Mn2GaGe (I4mm) by DFT-PBEsol → elastic stiffness constant C12 64.67 GPa, elastic stiffness constant C13 109.1 GPa, elastic stiffness constant C33 309.7 GPa, elastic stiffness constant C44 103.8 GPa, maximum spin magnetic moment on a single atom 0.354 μ_B, Hill-averaged Poisson ratio 0.238
HfMnRuRh (F-43m) by DFT-PBEsol → elastic stiffness constant C12 160.0 GPa, elastic stiffness constant C44 95.15 GPa, maximum spin magnetic moment on a single atom 3.583 μ_B, Hill-averaged Poisson ratio 0.324, polycrystalline longitudinal elastic wave velocity v_l 5.065 km s⁻¹, polycrystalline transverse sound velocity 2.587 km s⁻¹
NbMnRu2 (P4/mmm) by DFT-PBEsol → elastic stiffness constant C12 125.9 GPa, elastic stiffness constant C13 212.7 GPa, elastic stiffness constant C33 344.0 GPa, elastic stiffness constant C44 143.3 GPa, maximum spin magnetic moment on a single atom 3.280 μ_B, Hill-averaged Poisson ratio 0.306
Mn3Si (Pm-3m) by DFT-PBEsol → elastic stiffness constant C12 218.4 GPa, elastic stiffness constant C44 159.0 GPa, maximum spin magnetic moment on a single atom 1.611 μ_B, Hill-averaged Poisson ratio 0.350; vs lab value: Mn3Si (Fm-3m): ordered moment = 1.72 μB (single crystal, for Mn, single-crystal neutron diffraction)
Co2FeZn (P4/mmm) by DFT-PBEsol → elastic stiffness constant C12 69.80 GPa, elastic stiffness constant C13 179.2 GPa, elastic stiffness constant C33 216.2 GPa, elastic stiffness constant C44 152.3 GPa, maximum spin magnetic moment on a single atom 2.728 μ_B, Hill-averaged Poisson ratio 0.325
Co2AuIn (P4/mmm) by DFT-PBEsol → elastic stiffness constant C12 112.2 GPa, elastic stiffness constant C13 160.6 GPa, elastic stiffness constant C33 173.2 GPa, elastic stiffness constant C44 112.5 GPa, maximum spin magnetic moment on a single atom 1.063 μ_B, Hill-averaged Poisson ratio 0.351
ScPdCoIn (F-43m) by GAM → elastic stiffness constant C12 75.31 GPa, elastic stiffness constant C44 82.78 GPa, maximum spin magnetic moment on a single atom 1.306 μ_B, Hill-averaged Poisson ratio 0.249, polycrystalline longitudinal elastic wave velocity v_l 4.829 km s⁻¹, polycrystalline transverse sound velocity 2.793 km s⁻¹
MnNiSe2 (P-4m2) by r²SCAN+rVV10 (remark: doubtful: it relaxed to a cell whose proportions differ from the given one's by over 8%) → elastic stiffness constant C12 32.09 GPa, elastic stiffness constant C13 16.09 GPa, elastic stiffness constant C33 28.14 GPa, elastic stiffness constant C44 11.32 GPa, maximum spin magnetic moment on a single atom 3.898 μ_B, Hill-averaged Poisson ratio 0.318
Co2CuAl (Fm-3m) by DFT-PBEsol → elastic stiffness constant C12 176.3 GPa, elastic stiffness constant C44 162.2 GPa, maximum spin magnetic moment on a single atom 0.624 μ_B, Hill-averaged Poisson ratio 0.308
TiFeNiAl (F-43m) by DFT-PBEsol → elastic stiffness constant C12 165.7 GPa, elastic stiffness constant C44 116.8 GPa, maximum spin magnetic moment on a single atom 0.180 μ_B, Hill-averaged Poisson ratio 0.334, polycrystalline longitudinal elastic wave velocity v_l 6.575 km s⁻¹, polycrystalline transverse sound velocity 3.286 km s⁻¹
FePt2In (P4/mmm) by DFT-PBEsol (remark: not the ground state) → elastic stiffness constant C12 139.0 GPa, elastic stiffness constant C13 168.0 GPa, elastic stiffness constant C33 246.8 GPa, elastic stiffness constant C44 61.70 GPa, maximum spin magnetic moment on a single atom 2.981 μ_B, Hill-averaged Poisson ratio 0.368
NbMnRuIr (F-43m) by DFT-PBEsol → elastic stiffness constant C12 207.1 GPa, elastic stiffness constant C44 132.3 GPa, maximum spin magnetic moment on a single atom 3.689 μ_B, Hill-averaged Poisson ratio 0.329, polycrystalline longitudinal elastic wave velocity v_l 5.457 km s⁻¹, polycrystalline transverse sound velocity 2.757 km s⁻¹
L12 Cu3Ag by DFT (LDA) → elastic stiffness constant C12 157.5 GPa, elastic stiffness constant C44 91.61 GPa, Hill-averaged Poisson ratio 0.355, polycrystalline longitudinal elastic wave velocity v_l 4.969 km s⁻¹, polycrystalline transverse sound velocity 2.353 km s⁻¹, Debye temperature (elastic) 342.1 K
PdNi2In (P4/mmm) by DFT-PBEsol → elastic stiffness constant C12 151.0 GPa, elastic stiffness constant C13 149.3 GPa, elastic stiffness constant C33 207.2 GPa, elastic stiffness constant C44 98.37 GPa, maximum spin magnetic moment on a single atom 0.289 μ_B, Hill-averaged Poisson ratio 0.334
L12 FeCu3 (Pm-3m) by DFT-PBEsol (remark: not the ground state) → elastic stiffness constant C12 155.6 GPa, elastic stiffness constant C44 73.00 GPa, maximum spin magnetic moment on a single atom 2.552 μ_B, Hill-averaged Poisson ratio 0.396
CoNi2Cu (P4/mmm) by DFT-PBEsol → elastic stiffness constant C12 88.71 GPa, elastic stiffness constant C13 174.4 GPa, elastic stiffness constant C33 292.5 GPa, elastic stiffness constant C44 139.6 GPa, maximum spin magnetic moment on a single atom 1.711 μ_B, Hill-averaged Poisson ratio 0.296